Compound; Symmetry; Case; Functional; Remark; Result; measured
Heusler TiCo2Sn; Fm-3m; at 3 GPa; LAK; -; "mean Fermi velocity 4.530 10⁵ m/s; largest spin moment on one atom 1.377 μB"; TiCo2Sn (Fm-3m) at ambient pressure: ordered moment 1.03 μB (for Co, Moment per Co)
BP₂Sc; C2/m, no. 12; -; DFT (PBE); -; density of states within about 0.2 eV of the Fermi level 0.281 states/eV per atom; -
CdNaP; P6₃mc, no. 186; -; DFT (PBEsol); -; volume 25.1 Å³/atom; -
AlPb2BiO6; Fm-3m; -; DFT (PBE); without LO-TO splitting; highest zone-center phonon 681 cm-1; -